Computed values

L12 Co<sub>3</sub>Nb, -3% (001) biaxial strain; PBE (remark: without LO-TO splitting); highest Γ-point phonon frequency: 279 cm⁻¹
Cr<sub>6</sub>In<sub>11</sub>Lu<sub>5</sub> [Amm2, orthorhombic]; PBE; magnetization M: 0.0 μB/atom
GeSSe<sub>3</sub>Sn [P3m1, trigonal]; PET-OMat-S+D3(BJ) (machine-learned potential); B<sub>0</sub>: 42 GPa
pyrite-type ruthenium dioxide; PBEsol; ν<sub>H</sub>: 0.279; polycrystalline longitudinal sound velocity: 8.190 km s⁻¹; speed of sound (shear waves, polycrystal): 4.532 km s⁻¹; Debye temperature Θ<sub>D</sub> from the average sound velocity: 714.5 K [measured: RuO2 (P42/mnm): Debye temperature 569 K (single crystal, calorimetric, T^3 term of specific heat)]
InSc3O6 [R3], -2% biaxial strain in the (0001) plane; PBEsol; theoretical E<sub>g</sub>: 4.0 eV
Sc2In3AlN6 [Pm], -1% uniaxial strain along [100]; r2SCAN (remark: doubtful); harmonic mean of the directional hole effective masses: 0.706 m_0
κ-Fe3AlC [Pm-3m]; PBEsol; magnetization M: 0.6 μB/atom
AsGa<sub>2</sub>Sb [P-4m2, tetragonal]; PBE0 (remark: doubtful: the run may have ended in a false, metastable or unconverged electronic or spin state); theoretical E<sub>g</sub>: 0.0 eV [measured: GaAs0.5Sb0.5 (alloy, F-43m): band gap 0.81 eV]
CsPbI3 [I4/mcm], +3.6% uniaxial strain along [100]; SevenNet-l3i5 (machine-learned potential); strain energy per atom: 1.665 meV atom⁻¹; uniaxial stress (tension positive): 0.307 GPa
MgO<sub>6</sub>Sn<sub>2</sub>Zn [R3, rhombohedral], +1.5% (0001) biaxial strain; PBE0@PBE; theoretical minimum direct band gap: 4.480 eV
BrFe<sub>2</sub>P [R3m, rhombohedral]; SevenNet-l3i5 (machine-learned potential); mean atomic volume: 17 Å3/atom
BaCr3O7 [Pmmn]; r2SCAN; magnetization M: 0.5 μB/atom
Ba2ZrTiO6 [Fm-3m], at 20 GPa; LDA; mean atomic volume: 12 Å3/atom
HfSe<sub>4</sub>Zr [P-4m2, tetragonal]; optB86b-vdW; mean atomic volume: 24 Å3/atom
CoPd<sub>3</sub> [P-6m2, hexagonal], at 2 GPa; optB88-vdW; density of states at the Fermi level: 1.304 states/eV per atom; spin polarisation of the electronic states near the Fermi level: -33.05 %; largest local magnetic moment (spin contribution): 1.890 μ_B [measured: CoPd3 (phase not stated) at ambient pressure: ordered moment 2 μB (for Co, neutron diffraction)]
B2 cobalt aluminide [Pm-3m, cubic]; LDA (VWN); DOS near E<sub>F</sub> (about ±0.2 eV): 0.413 states/eV per atom
MoTe<sub>4</sub>W [Pm, monoclinic]; PBE+D3(BJ); unit-cell edge length a: 6.294 angstrom; lattice parameter b: 3.475 angstrom; c-axis length: 13.31 angstrom; D<sub>calc</sub>: 9.015 g/cm3; nearest-neighbor distance averaged over all atoms: 2.730 angstrom; β (conventional cell): 90.32 deg
cobalt(II) telluride (CoTe) [P6<sub>3</sub>/mmc, hexagonal], -0.75% (0001) biaxial strain; MACE-MPA-0 (machine-learned potential) (remark: without LO-TO splitting); highest Γ-point phonon frequency: 231 cm⁻¹
yttrium tantalate (YTaO<sub>4</sub>) [P2<sub>1</sub>/c, monoclinic], same cell size and shape as LaTaO<sub>4</sub>; PBE; nearest-neighbor distance averaged over all atoms: 2.010 angstrom; Y-site bond length averaged over the 8 nearest neighbours: 2.586 angstrom
Ag<sub>9</sub>AuInSb [Pm, monoclinic]; MACE-MPA-0 (machine-learned potential); isotropic shear modulus μ (Hill approximation): 18.98 GPa; E<sub>Hill</sub>: 52.53 GPa; ν<sub>H</sub>: 0.384; polycrystalline longitudinal sound velocity: 3.135 km s⁻¹; speed of sound (shear waves, polycrystal): 1.362 km s⁻¹; Debye temperature Θ<sub>D</sub> from the average sound velocity: 171.7 K
C<sub>3</sub>Ta<sub>2</sub>Ti [P-3m1, trigonal], -3.6% strain along [0001], no Poisson relaxation; PBE; theoretical E<sub>g</sub>: 0.0 eV
Ni<sub>3</sub>Sb<sub>2</sub>Sn<sub>2</sub> [Cm, monoclinic], -2.4% (001) biaxial strain; PET-OMat-S (machine-learned potential); mean atomic volume: 18 Å3/atom
1T-hafnium diselenide; HSE06; theoretical E<sub>g</sub>: 0.9 eV [measured: band gap 1.13 eV]
S<sub>2</sub>SeSn<sub>4</sub>Te [C2/m, monoclinic], +1% (100) biaxial strain; r2SCAN; longest center-to-vertex distance in the Te coordination polyhedron: 3.139 angstrom; out-of-plane strain ε<sub>⊥</sub> for the (100) orientation: -1.083 %